Relaxed structures from a DFT study of B on Se's site in As2Se3 (C2/m)

They can include metastable forms and reference structures, such as a clean host or a free molecule. Learned potentials proposed many of the starting structures, and made any amorphous part.

A periodic cell (As40BSe59, charge -3), relaxed in r2SCAN+rVV10:
100
Lattice="-13.6814 0 -0.0324 -6.0329 9.333 -9.487 -6.0329 -9.333 -9.487" pbc="T T T"
Se -13.846 0.028 -18.571
As -16.15 0.054 -17.618
As -22.99 -1.622 -17.291
As -22.802 1.57 -17.136
Se -18.658 0.01 -16.185
Se -11.832 1.912 -16.196
Se -11.894 -1.901 -16.101
Se -15.452 -1.887 -15.781
B -22.619 -0.107 -15.799
Se -15.388 1.872 -15.786
As -10.926 3.763 -14.899
As -10.865 -3.739 -14.825
As -17.675 -1.872 -14.829
As -17.605 1.906 -14.836
As -10.761 -0.009 -14.735
As -21.313 -1.188 -14.54
As -20.951 2.08 -13.692
As -14.04 -0.013 -13.586
As -14.074 3.759 -13.556
As -14.062 -3.779 -13.548
Se -9.445 -1.801 -12.944
Se -9.404 -5.667 -12.693
Se -16.287 -0.025 -12.689
Se -9.525 1.956 -12.722
Se -16.311 3.758 -12.666
Se -16.285 -3.789 -12.607
Se -20.042 0.125 -12.564
Se -9.469 5.662 -12.589
Se -13.018 -5.619 -12.215
Se -19.938 -3.824 -12.224
Se -13.063 -1.89 -12.203
Se -13.09 1.87 -12.197
Se -19.926 3.823 -12.244
Se -13.079 5.616 -12.174
As -8.425 -3.724 -10.958
As -8.662 0.024 -11.034
As -8.686 -7.459 -10.822
As -15.544 -1.904 -10.798
As -15.575 1.869 -10.787
As -8.727 3.786 -10.767
As -15.604 -5.678 -10.657
As -15.67 5.648 -10.692
As -8.709 7.493 -10.739
Se -17.885 -1.866 -9.868
Se -11.034 -0.02 -9.877
Se -17.915 1.802 -9.852
Se -11.001 -7.436 -9.818
Se -17.859 -5.614 -9.783
Se -11.074 -3.709 -9.793
Se -11.039 3.727 -9.811
Se -17.957 5.553 -9.825
Se -11.016 7.475 -9.779
Se -7.772 -1.833 -9.349
Se -7.824 1.817 -9.253
Se -7.805 -5.503 -9.213
Se -14.686 0.019 -9.161
Se -14.748 3.736 -9.156
Se -14.711 -3.72 -9.122
Se -7.842 5.568 -9.102
Se -14.612 -7.536 -8.978
Se -14.717 7.473 -8.999
As -10.15 -1.885 -8.354
As -17.098 -3.778 -8.286
As -10.153 -5.477 -8.243
As -17.014 0.01 -8.188
As -10.127 1.798 -8.225
As -17.135 3.79 -8.25
As -10.178 5.589 -8.127
Se -5.86 -3.694 -6.802
Se -12.59 -1.844 -6.782
Se -5.831 -0.011 -6.785
Se -12.615 1.852 -6.77
Se -12.602 -5.578 -6.722
Se -5.851 3.696 -6.746
Se -12.636 5.58 -6.724
Se -16.272 -5.533 -6.265
Se -9.358 -3.709 -6.323
Se -16.283 -1.852 -6.293
Se -9.361 0.027 -6.31
Se -16.285 1.843 -6.34
Se -9.397 3.714 -6.308
Se -16.28 5.525 -6.331
As -11.574 -3.686 -5.396
As -4.846 -1.865 -5.422
As -11.579 -0.003 -5.404
As -4.83 1.853 -5.406
As -11.624 3.688 -5.383
As -14.891 -3.66 -4.103
As -14.891 -0.012 -4.12
As -14.778 3.725 -4.095
As -8.055 -1.855 -4.021
As -8.05 1.838 -4.02
Se -10.298 -1.829 -3.132
Se -3.434 -0.005 -3.089
Se -10.282 1.859 -3.088
Se -13.856 -1.833 -2.747
Se -7.018 -0.004 -2.675
Se -13.852 1.779 -2.747
As -9.546 0.005 -1.09
Se -11.81 0.037 -0.133

A periodic cell (As20BSe29, charge -3), relaxed in r2SCAN+rVV10 with forces of up to 0.10 eV/Å left:
50
Lattice="-0.8078 0 9.4708 6.8407 -9.333 0.0162 6.8407 9.333 0.0162" pbc="T T T"
Se 5.218 1.945 0.12
Se 5.22 -1.593 0.212
Se 4.98 5.56 0.296
Se 4.976 -5.496 0.374
Se 11.82 -0.059 0.525
As 9.415 3.893 1.02
As 2.597 1.924 1.209
As 9.392 -3.763 1.274
As 9.558 0.037 1.456
As 2.906 -1.372 1.663
Se 6.965 3.776 2.645
Se 7.025 -3.656 2.734
Se 7.187 7.39 2.715
Se 7.271 -7.451 2.837
Se 6.926 0.064 2.761
Se 10.153 -1.765 3.214
Se 10.151 1.871 3.225
Se 3.529 3.909 3.188
Se 3.422 -3.904 3.391
B 3.214 -0.27 3.535
As 7.898 1.942 4.027
As 7.914 -1.869 4.099
As 7.916 5.57 4.085
As 8.254 -5.618 4.254
As 1.288 0.031 4.318
As 4.38 1.293 4.431
As 4.15 -1.829 4.624
As 4.877 5.708 5.432
As 11.819 0.08 5.524
As 5.152 -5.558 5.554
Se 2.513 1.879 5.877
Se 9.442 -3.587 6.223
Se 2.417 -1.921 6.286
Se 5.586 0.107 6.421
Se 9.514 0.088 6.379
Se 9.677 3.711 6.396
Se 5.953 -3.785 6.804
Se 5.743 3.9 6.759
Se 5.831 7.561 6.845
Se 5.964 -7.55 6.955
As 3.732 0.067 7.98
As 3.46 -3.588 8.106
As 3.668 3.798 8.098
As 10.117 -1.764 8.201
As 10.236 1.956 8.203
Se 7.933 5.7 9.036
Se 7.818 -1.833 9.115
Se 7.879 1.949 9.055
Se 7.721 -5.652 9.278
Se 0.951 0.013 9.461

A periodic cell (As40BSe59, charge -3), relaxed in r2SCAN+rVV10:
100
Lattice="-13.6814 0 -0.0324 -6.0329 9.333 -9.487 -6.0329 -9.333 -9.487" pbc="T T T"
Se -13.866 -0.078 -18.529
As -16.151 -0.011 -17.619
As -22.791 -1.471 -17.267
Se -11.834 -1.952 -16.245
Se -18.719 0.023 -16.175
Se -11.649 1.84 -16.19
Se -15.472 -1.869 -15.785
Se -15.444 1.836 -15.841
B -22.491 -0.304 -15.477
As -10.969 -3.8 -14.935
As -17.693 -1.901 -14.852
As -17.663 1.902 -14.859
As -10.662 3.719 -14.763
As -10.766 -0.072 -14.719
As -21.339 1.263 -14.568
As -21.513 -1.817 -14.362
As -14.145 -3.738 -13.643
As -14.059 -0.022 -13.641
As -14.025 3.762 -13.635
Se -9.51 1.824 -13.019
Se -16.356 -3.724 -12.659
Se -9.602 -2.021 -12.688
Se -20.124 -0.014 -12.654
Se -16.308 0.016 -12.679
Se -16.24 3.768 -12.661
Se -9.386 5.685 -12.749
Se -9.36 -5.7 -12.591
Se -13.11 -1.866 -12.263
Se -13.056 1.851 -12.264
Se -19.942 3.806 -12.278
Se -12.994 5.576 -12.298
Se -13.148 -5.566 -12.246
Se -19.891 -3.89 -12.192
As -8.451 -0.051 -11.164
As -8.399 3.703 -10.987
As -8.429 -3.735 -10.944
As -15.509 1.886 -10.875
As -8.659 -7.437 -10.759
As -15.435 -5.61 -10.815
As -15.554 -1.878 -10.833
As -8.684 7.471 -10.799
As -15.555 5.685 -10.737
Se -17.869 1.878 -9.964
Se -17.889 -1.904 -9.884
Se -17.829 5.635 -9.902
Se -11.004 7.379 -9.857
Se -10.966 -7.423 -9.842
Se -11.008 -3.659 -9.808
Se -11.089 -0.004 -9.846
Se -11.094 3.642 -9.795
Se -17.882 -5.681 -9.729
Se -7.706 -1.759 -9.406
Se -7.721 1.82 -9.416
Se -14.531 -7.413 -9.231
Se -14.654 -3.71 -9.197
Se -14.686 -0.002 -9.17
Se -7.81 5.462 -9.233
Se -7.776 -5.56 -9.102
Se -14.728 3.723 -9.149
Se -14.561 7.577 -9.049
As -10.137 -1.812 -8.413
As -10.143 1.824 -8.412
As -17.115 3.765 -8.433
As -10.178 5.466 -8.292
As -17.028 -7.391 -8.179
As -10.1 -5.502 -8.207
As -17.032 -3.68 -8.203
As -16.976 0.033 -8.203
Se -5.764 -3.673 -6.764
Se -12.522 -1.846 -6.79
Se -5.848 0.014 -6.786
Se -12.555 1.818 -6.787
Se -5.902 3.68 -6.83
Se -12.637 5.567 -6.766
Se -12.603 -5.562 -6.745
Se -16.254 -1.81 -6.417
Se -16.297 1.838 -6.383
Se -16.152 -5.479 -6.333
Se -9.323 -3.739 -6.309
Se -9.381 3.727 -6.254
Se -9.282 0.007 -6.166
Se -16.286 5.435 -6.224
As -4.849 1.87 -5.464
As -11.554 -3.698 -5.408
As -4.81 -1.849 -5.427
As -11.539 -0.006 -5.374
As -11.624 3.696 -5.407
As -8.172 1.798 -4.219
As -14.745 -3.7 -4.115
As -8.056 -1.875 -4.129
As -14.822 -0.006 -4.07
As -14.737 3.667 -4.059
Se -10.259 -1.877 -3.135
Se -3.398 0.019 -3.077
Se -10.309 1.847 -3.133
Se -7.064 -0.003 -2.766
Se -13.821 -1.801 -2.709
Se -13.792 1.756 -2.709
As -9.373 0.037 -1.213
Se -11.763 0.009 -0.106

A periodic cell (As20BSe29, charge -1), relaxed in r2SCAN+rVV10 with forces of up to 0.12 eV/Å left:
50
Lattice="-0.8078 0 9.4708 6.8407 -9.333 0.0162 6.8407 9.333 0.0162" pbc="T T T"
Se 5.079 1.841 0.144
Se 5.189 -1.751 0.214
Se 5.058 5.556 0.242
Se 11.836 0.104 0.279
Se 4.87 -5.449 0.351
As 2.578 1.886 1.122
As 9.281 3.792 1.181
As 9.564 -3.801 1.309
As 9.498 0.011 1.328
As 2.87 -1.501 2.381
Se 7.149 -3.718 2.673
Se 7.077 0.007 2.657
Se 7.224 -7.43 2.808
Se 7.322 7.51 2.826
Se 7.045 3.727 2.851
Se 3.441 -3.796 3.126
Se 10.301 -1.781 3.127
Se 10.262 1.866 3.066
Se 3.574 3.848 3.115
As 8.059 -1.862 3.98
As 8.271 -5.544 4.15
As 8.101 1.851 4.092
B 2.949 -0.535 4.268
As 8.147 5.464 4.317
As 0.986 0.194 4.445
As 4.325 1.038 4.685
As 5.14 -2.122 5.344
As 4.91 -5.645 5.395
As 5.037 5.663 5.413
As 11.816 0.056 5.481
Se 2.745 -1.866 5.868
Se 2.54 1.923 6.055
Se 9.444 3.743 6.073
Se 9.579 -3.643 6.182
Se 9.497 0.016 6.296
Se 5.769 -0.022 6.369
Se 5.91 -3.883 6.819
Se 5.796 3.827 6.772
Se 5.938 7.548 6.792
Se 5.816 -7.416 6.873
As 3.609 3.747 7.941
As 10.06 1.802 8.139
As 10.184 -1.884 8.179
As 3.328 -0.024 8.262
As 3.238 -3.564 8.483
Se 7.888 -1.905 9.062
Se 0.984 0.104 9.094
Se 7.748 1.842 9.079
Se 7.797 -5.627 9.272
Se 7.778 5.753 9.302

A periodic cell (As40BSe59, charge -1), relaxed in r2SCAN+rVV10:
100
Lattice="-13.6814 0 -0.0324 -6.0329 9.333 -9.487 -6.0329 -9.333 -9.487" pbc="T T T"
Se -13.919 0.102 -18.619
As -16.297 -0.053 -17.663
As -22.884 -1.447 -16.51
Se -18.731 -0.021 -16.278
Se -11.618 -1.709 -16.225
Se -11.808 1.941 -16.204
Se -15.453 -1.817 -15.874
Se -15.526 1.837 -15.857
As -17.727 -1.872 -14.983
As -10.813 3.801 -14.882
As -17.704 1.902 -14.779
B -22.901 -0.494 -14.62
As -11.26 0.115 -14.613
As -10.633 -4.002 -14.529
As -21.539 1.073 -14.156
As -14.059 -3.693 -13.571
As -20.673 -2.106 -13.596
As -14.168 3.753 -13.649
As -14.035 0.024 -13.54
Se -9.384 -1.815 -12.991
Se -9.537 -5.592 -12.871
Se -16.425 3.706 -12.787
Se -16.291 -3.707 -12.666
Se -16.313 -0.029 -12.625
Se -9.562 1.889 -12.576
Se -9.386 5.647 -12.636
Se -20.029 -0.033 -12.501
Se -13.15 5.585 -12.322
Se -13.108 -5.577 -12.215
Se -19.858 -3.896 -12.167
Se -13.039 -1.843 -12.205
Se -13.176 1.935 -12.173
Se -19.919 3.833 -12.212
As -15.634 1.886 -10.866
As -8.433 3.76 -10.922
As -15.482 -5.614 -10.847
As -15.586 -1.846 -10.796
As -8.763 0.102 -10.794
As -8.678 7.414 -10.837
As -8.808 -7.568 -10.709
As -15.635 5.743 -10.642
As -8.706 -3.722 -10.496
Se -17.877 -1.89 -9.857
Se -17.975 1.857 -9.871
Se -11.022 7.434 -9.937
Se -11.115 -7.462 -9.831
Se -11.075 0.032 -9.795
Se -11.068 3.742 -9.823
Se -17.868 -5.669 -9.746
Se -11.08 -3.666 -9.738
Se -17.92 5.74 -9.711
Se -14.662 -7.527 -9.264
Se -14.508 7.494 -9.345
Se -14.642 -3.776 -9.17
Se -14.699 0.065 -9.211
Se -7.8 1.848 -9.232
Se -14.796 3.812 -9.197
Se -7.791 5.624 -9.156
Se -7.91 -5.549 -9.059
Se -7.848 -1.874 -9.106
As -17.101 -7.573 -8.396
As -17.211 3.821 -8.382
As -10.179 5.569 -8.301
As -17.019 0.041 -8.208
As -10.22 2.004 -8.234
As -10.305 -5.624 -8.065
As -16.942 -3.775 -8.125
As -10.252 -1.786 -8.103
Se -12.633 5.606 -6.858
Se -5.794 -3.713 -6.797
Se -5.796 -0.032 -6.791
Se -12.58 1.921 -6.76
Se -12.662 -5.609 -6.67
Se -12.59 -1.797 -6.7
Se -5.792 3.691 -6.551
Se -16.236 -1.843 -6.372
Se -16.225 1.839 -6.389
Se -9.369 3.794 -6.413
Se -16.221 5.596 -6.359
Se -16.226 -5.547 -6.296
Se -9.438 -3.746 -6.31
Se -9.347 0.037 -6.305
As -4.806 -1.871 -5.434
As -4.743 1.778 -5.366
As -11.589 3.772 -5.427
As -11.613 -3.679 -5.271
As -11.534 0.068 -5.293
As -8.105 -1.874 -4.189
As -8.065 1.854 -4.22
As -14.84 3.684 -4.176
As -14.758 -3.748 -4.097
As -14.873 0.014 -4.141
Se -10.361 -1.846 -3.291
Se -10.277 1.931 -3.313
Se -3.435 0.004 -3.133
Se -7.068 -0.002 -2.872
Se -13.838 -1.766 -2.762
Se -13.895 1.886 -2.795
As -9.517 -0.09 -1.276
Se -11.877 0.06 -0.449

A periodic cell (As20BSe29, charge -1), relaxed in r2SCAN+rVV10:
50
Lattice="-0.8078 0 9.4708 6.8407 -9.333 0.0162 6.8407 9.333 0.0162" pbc="T T T"
Se 5.12 1.809 0.087
Se 11.848 0.076 0.224
Se 5.083 5.591 0.171
Se 4.88 -5.503 0.28
Se 5.051 -1.785 0.646
As 2.618 1.993 1.138
As 9.634 -3.773 1.194
As 9.528 0.018 1.25
As 9.257 3.738 1.214
As 2.879 -1.623 2.095
Se 7.228 -7.438 2.639
Se 7.178 -3.755 2.63
Se 7.094 -0.005 2.636
Se 7.028 3.703 2.702
Se 7.113 7.434 2.851
Se 3.434 -3.857 3.049
Se 10.351 -1.809 3.086
Se 10.23 1.888 3.052
Se 3.567 3.797 3.105
As 8.122 -1.87 3.944
As 8.225 -5.533 4.046
B 3.002 -0.516 4.012
As 8.038 1.862 4.021
As 0.998 0.096 4.222
As 8.116 5.605 4.217
As 4.343 1.031 4.642
As 5.191 -2.194 5.198
As 5.022 5.624 5.349
As 4.96 -5.655 5.442
As 11.788 0.045 5.423
Se 2.754 -1.841 5.617
Se 9.57 -3.714 6.138
Se 9.491 0.019 6.212
Se 2.607 1.772 6.166
Se 9.533 3.796 6.16
Se 5.779 -0.147 6.28
Se 5.822 3.784 6.665
Se 5.915 7.535 6.735
Se 5.969 -3.846 6.796
Se 5.834 -7.479 6.866
As 3.601 3.631 7.767
As 10.237 -1.892 8.129
As 10.072 1.854 8.073
As 3.335 -0.091 8.405
As 3.218 -3.585 8.528
Se 7.758 1.801 9.026
Se 7.905 -1.923 9.059
Se 7.84 -5.622 9.153
Se 1.036 0.05 9.243
Se 7.768 5.677 9.213

A periodic cell (As40BSe59, charge -1), relaxed in r2SCAN+rVV10:
100
Lattice="-13.6814 0 -0.0324 -6.0329 9.333 -9.487 -6.0329 -9.333 -9.487" pbc="T T T"
Se -13.866 0.021 -18.63
As -16.189 -0.056 -17.659
As -22.818 -1.658 -16.893
Se -18.663 -0.006 -16.261
Se -11.791 1.9 -16.251
Se -11.856 -1.937 -16.14
Se -15.397 -1.869 -15.826
Se -15.461 1.872 -15.824
B -22.75 -0.536 -14.956
As -17.641 -1.895 -14.944
As -10.861 -3.797 -14.822
As -17.685 1.848 -14.84
As -10.813 3.803 -14.848
As -11.092 0.045 -14.707
As -21.457 1.032 -14.331
As -20.599 -2.2 -13.742
As -14.084 -3.736 -13.568
As -14.034 0.001 -13.559
As -14.075 3.757 -13.538
Se -9.324 -1.842 -13.29
Se -9.464 -5.612 -12.669
Se -16.321 -3.751 -12.687
Se -20.013 -0.117 -12.653
Se -16.295 -0.018 -12.683
Se -9.519 1.789 -12.741
Se -9.414 5.643 -12.668
Se -16.315 3.784 -12.629
Se -19.965 3.797 -12.274
Se -13.123 -5.604 -12.153
Se -13.069 -1.878 -12.205
Se -13.108 1.894 -12.152
Se -13.059 5.605 -12.226
Se -19.84 -3.88 -12.148
As -8.466 3.711 -11
As -8.756 0.042 -10.853
As -15.614 1.893 -10.852
As -8.77 -7.529 -10.779
As -15.488 -5.627 -10.822
As -15.587 -1.861 -10.793
As -8.658 7.42 -10.814
As -8.722 -3.768 -10.606
As -15.661 5.689 -10.613
Se -17.957 1.809 -9.931
Se -11.063 -7.502 -9.799
Se -11.063 -3.712 -9.761
Se -17.905 -1.892 -9.848
Se -11.053 -0.001 -9.842
Se -11.083 3.716 -9.797
Se -17.936 5.644 -9.801
Se -11.008 7.42 -9.847
Se -17.9 -5.648 -9.732
Se -7.796 1.783 -9.333
Se -14.65 -7.45 -9.208
Se -14.669 -3.732 -9.161
Se -14.712 0.004 -9.187
Se -14.802 3.734 -9.159
Se -7.781 5.522 -9.226
Se -7.877 -5.534 -9.128
Se -7.861 -1.854 -9.099
Se -14.663 7.546 -8.908
As -17.12 -7.426 -8.251
As -10.214 1.942 -8.267
As -17.214 3.765 -8.347
As -10.147 5.516 -8.283
As -17.042 0.04 -8.222
As -10.264 -5.622 -8.087
As -16.983 -3.711 -8.134
As -10.177 -1.827 -8.127
Se -5.809 -3.702 -6.759
Se -5.839 0.001 -6.757
Se -12.576 1.857 -6.808
Se -12.587 5.569 -6.834
Se -12.644 -5.615 -6.714
Se -12.626 -1.843 -6.69
Se -5.889 3.68 -6.739
Se -16.265 -1.827 -6.355
Se -16.293 1.861 -6.369
Se -9.365 3.698 -6.377
Se -16.262 5.459 -6.424
Se -16.243 -5.51 -6.283
Se -9.431 -3.745 -6.304
Se -9.367 -0.012 -6.283
As -4.827 -1.838 -5.406
As -4.827 1.864 -5.394
As -11.593 3.727 -5.441
As -11.625 -3.686 -5.302
As -11.575 0.012 -5.34
As -14.796 -3.753 -4.116
As -8.091 -1.88 -4.075
As -14.859 0.004 -4.1
As -8.066 1.798 -4.072
As -14.861 3.652 -4.068
Se -10.35 -1.872 -3.187
Se -3.428 -0.004 -3.117
Se -10.276 1.847 -3.147
Se -13.857 -1.804 -2.738
Se -7.036 -0.044 -2.732
Se -13.866 1.83 -2.72
As -9.551 -0.037 -1.103
Se -11.859 0.04 -0.194

A periodic cell (As20BSe29, charge -1), relaxed in r2SCAN+rVV10:
50
Lattice="-0.8078 0 9.4708 6.8407 -9.333 0.0162 6.8407 9.333 0.0162" pbc="T T T"
Se 5.261 1.803 0.248
Se 5.241 -1.863 0.252
Se 4.995 5.512 0.415
Se 5.051 -5.648 0.521
Se 11.799 -0.077 0.508
As 9.42 -3.782 1.132
As 2.674 1.791 1.164
As 2.809 -1.781 1.254
As 9.587 3.849 1.43
As 9.53 0.017 1.488
Se 7.137 -7.511 2.779
Se 7.022 -3.799 2.839
Se 7.019 3.734 2.765
Se 7.257 7.485 2.768
Se 6.961 -0.06 2.875
Se 10.207 -1.915 3.219
Se 3.471 -3.844 3.342
Se 10.151 1.777 3.322
Se 3.425 3.847 3.281
As 7.891 1.866 4.146
As 7.982 -5.633 4.169
As 8.047 -1.939 4.2
As 8.067 5.587 4.152
As 1.065 0.033 4.285
B 3.101 0.35 4.479
As 4.393 1.937 4.458
As 4.325 -1.265 5.004
As 4.982 -5.687 5.567
As 11.728 0.008 5.552
As 5.008 5.651 5.592
Se 2.636 1.724 6.093
Se 9.565 -3.744 6.325
Se 9.444 -0.026 6.44
Se 9.545 3.65 6.413
Se 2.548 -1.994 6.453
Se 5.758 -0.07 6.625
Se 5.856 -7.562 6.933
Se 5.861 -3.889 6.881
Se 5.96 3.951 7.038
Se 5.805 7.557 6.955
As 3.645 -3.696 8.026
As 3.794 -0.039 8.077
As 10.119 -1.798 8.165
As 3.815 3.738 8.226
As 10.196 1.941 8.398
Se 7.796 -1.955 9.147
Se 7.834 -5.814 9.217
Se 1.008 -0.029 9.232
Se 7.871 1.918 9.26
Se 7.918 5.776 9.393

A periodic cell (As40BSe59, charge -1), relaxed in r2SCAN+rVV10:
100
Lattice="-13.6814 0 -0.0324 -6.0329 9.333 -9.487 -6.0329 -9.333 -9.487" pbc="T T T"
Se -13.933 -0.02 -18.58
As -16.221 0.019 -17.66
Se -11.638 -1.815 -16.294
Se -11.807 1.909 -16.297
Se -18.807 0.013 -16.243
Se -15.533 -1.825 -15.872
Se -15.544 1.842 -15.879
As -10.749 -3.699 -14.86
As -17.757 -1.859 -14.913
As -17.769 1.91 -14.938
As -10.9 3.772 -14.916
As -11.005 0.1 -14.758
B -22.65 0.432 -14.584
As -21.327 1.983 -14.601
As -21.432 -1.189 -14.065
As -14.133 -3.729 -13.677
As -14.071 0.029 -13.624
As -14.135 3.738 -13.645
Se -9.431 1.809 -12.947
Se -9.371 -5.635 -12.686
Se -16.347 -3.698 -12.685
Se -16.331 0.039 -12.683
Se -16.363 3.744 -12.679
Se -9.369 5.63 -12.707
Se -9.573 -1.931 -12.632
Se -20.012 -0.05 -12.395
Se -13.138 -5.536 -12.315
Se -13.112 1.885 -12.264
Se -13.146 5.554 -12.285
Se -19.901 -3.856 -12.243
Se -13.144 -1.824 -12.235
Se -19.806 3.984 -12.047
As -8.483 -3.7 -11.053
As -15.443 -5.579 -10.918
As -15.518 -1.798 -10.909
As -8.324 0.03 -10.916
As -15.589 1.931 -10.871
As -15.386 5.645 -10.869
As -8.774 7.474 -10.871
As -8.664 -7.43 -10.754
As -8.286 3.773 -10.812
Se -11.013 -7.378 -9.909
Se -17.872 -5.731 -9.863
Se -11.037 -3.635 -9.872
Se -17.921 -1.887 -9.936
Se -17.9 1.927 -9.908
Se -11.064 7.373 -9.916
Se -11.088 0.048 -9.822
Se -11.078 3.64 -9.81
Se -17.822 5.848 -9.696
Se -14.605 -7.457 -9.3
Se -7.737 -1.828 -9.274
Se -7.645 1.843 -9.292
Se -14.511 7.493 -9.345
Se -14.674 -3.679 -9.241
Se -14.713 0.044 -9.203
Se -14.655 3.779 -9.193
Se -7.831 5.559 -9.165
Se -7.819 -5.602 -9.147
As -17.008 -7.44 -8.364
As -17.024 -3.561 -8.382
As -10.162 -1.838 -8.421
As -10.249 1.861 -8.37
As -10.155 -5.521 -8.296
As -17.022 0.095 -8.277
As -10.241 5.534 -8.285
As -16.965 3.827 -8.181
As -16.903 7.545 -8.232
Se -12.69 -5.565 -6.846
Se -5.831 -3.707 -6.779
Se -12.593 -1.817 -6.767
Se -12.536 1.835 -6.784
Se -5.808 3.753 -6.767
Se -12.661 5.591 -6.8
Se -5.846 0.011 -6.748
Se -16.261 -1.847 -6.462
Se -16.269 -5.473 -6.376
Se -16.273 1.85 -6.438
Se -9.407 -3.762 -6.307
Se -9.383 3.802 -6.264
Se -16.187 5.55 -6.346
Se -9.297 -0.002 -6.14
As -11.659 -3.725 -5.456
As -4.769 -1.851 -5.416
As -4.829 1.893 -5.444
As -11.623 3.746 -5.403
As -11.589 -0.019 -5.335
As -8.201 -1.814 -4.356
As -8.197 1.85 -4.354
As -14.849 0.015 -4.102
As -14.718 3.701 -4.091
As -14.719 -3.677 -4.037
Se -10.324 -1.881 -3.224
Se -10.321 1.906 -3.219
Se -3.443 0.007 -3.15
Se -7.125 0.016 -2.939
Se -13.852 -1.752 -2.728
Se -13.829 1.783 -2.745
As -9.394 0.003 -1.443
Se -11.803 0.003 -0.367

A periodic cell (As20BSe29, charge -2, atomic moments summing to 0.7 μB), relaxed in r2SCAN+rVV10:
50
Lattice="-0.8078 0 9.4708 6.8407 -9.333 0.0162 6.8407 9.333 0.0162" pbc="T T T"
Se 4.974 -5.509 0.335
Se 5.092 -1.73 0.328
Se 4.958 5.545 0.293
Se 11.876 0.032 0.406
Se 4.981 1.861 0.496
As 9.34 -3.779 1.172
As 9.437 3.792 1.29
As 9.559 -0.012 1.357
As 2.779 1.72 1.661
As 2.875 -1.515 1.861
Se 6.993 -3.701 2.623
Se 7.001 0.019 2.63
Se 7.052 3.749 2.687
Se 7.208 7.424 2.711
Se 7.051 -7.373 2.9
Se 3.424 3.865 3.072
Se 10.185 -1.879 3.191
B 3.116 0.196 3.188
Se 3.448 -3.784 3.269
Se 10.205 1.855 3.256
As 7.929 -1.876 3.962
As 7.948 1.871 4.037
As 8.016 5.63 4.103
As 8.109 -5.612 4.175
As 1.351 0.169 4.324
As 4.511 1.228 4.449
As 4.768 -2.012 5.375
As 4.878 -5.572 5.495
As 11.86 0.031 5.487
As 5.111 5.559 5.553
Se 2.579 1.911 5.811
Se 9.615 -3.683 6.315
Se 2.51 -1.853 6.251
Se 5.669 0.01 6.32
Se 9.57 0.011 6.308
Se 9.471 3.737 6.366
Se 5.846 -3.733 6.823
Se 5.879 3.801 6.842
Se 5.892 -7.436 6.857
Se 5.942 7.592 6.891
As 10.206 -1.806 8.155
As 10.183 1.898 8.214
As 3.382 3.831 8.175
As 3.216 -3.705 8.279
As 3.317 0.001 8.402
Se 7.867 -1.738 9.049
Se 7.798 -5.515 9.06
Se 7.864 1.87 9.162
Se 7.826 5.604 9.251
Se 1.042 -0.072 9.439

A periodic cell (As20BSe29, charge -2, atomic moments summing to 0.6 μB), relaxed in r2SCAN+rVV10 with forces of up to 0.12 eV/Å left:
50
Lattice="-0.8078 0 9.4708 6.8407 -9.333 0.0162 6.8407 9.333 0.0162" pbc="T T T"
Se 5.156 -5.511 0.252
Se 5.154 -1.667 0.335
Se 11.841 -0.097 0.341
Se 5.029 5.628 0.288
Se 5.174 1.986 0.425
As 2.648 -1.991 0.909
As 9.555 3.733 1.088
As 9.375 -3.642 1.32
As 9.493 -0.008 1.281
As 2.308 0.999 2.16
Se 7.152 3.81 2.591
Se 7.116 -3.606 2.83
Se 7.098 0.108 2.806
Se 7.042 -7.368 2.892
Se 7.302 7.477 2.902
Se 10.348 2.03 3.087
Se 10.314 -1.675 3.208
Se 3.621 3.776 3.178
Se 3.558 -3.811 3.408
B 2.057 -0.653 3.411
As 8.136 1.956 3.99
As 3.811 -1.539 4.15
As 8.006 5.507 4.133
As 7.924 -5.52 4.219
As 8.18 -1.803 4.262
As 4.502 5.28 4.852
As 1.277 0.03 5.225
As 4.849 1.633 5.304
As 5.401 -5.608 5.371
As 11.925 -0.004 5.564
Se 9.315 -3.68 6.098
Se 2.514 1.912 6.124
Se 2.534 -1.82 6.189
Se 9.565 0.162 6.265
Se 5.669 3.627 6.338
Se 9.617 3.746 6.395
Se 5.943 -3.745 6.708
Se 5.92 -7.43 6.947
Se 5.845 0.085 6.894
Se 5.761 7.537 6.978
As 3.739 -3.926 7.94
As 10.333 -1.839 8.12
As 10.237 1.911 8.052
As 3.841 0.176 8.335
As 3.299 3.69 8.531
Se 7.878 5.641 8.915
Se 7.841 2.001 9.083
Se 7.732 -1.802 9.276
Se 7.845 -5.555 9.407
Se 0.871 0.04 9.472
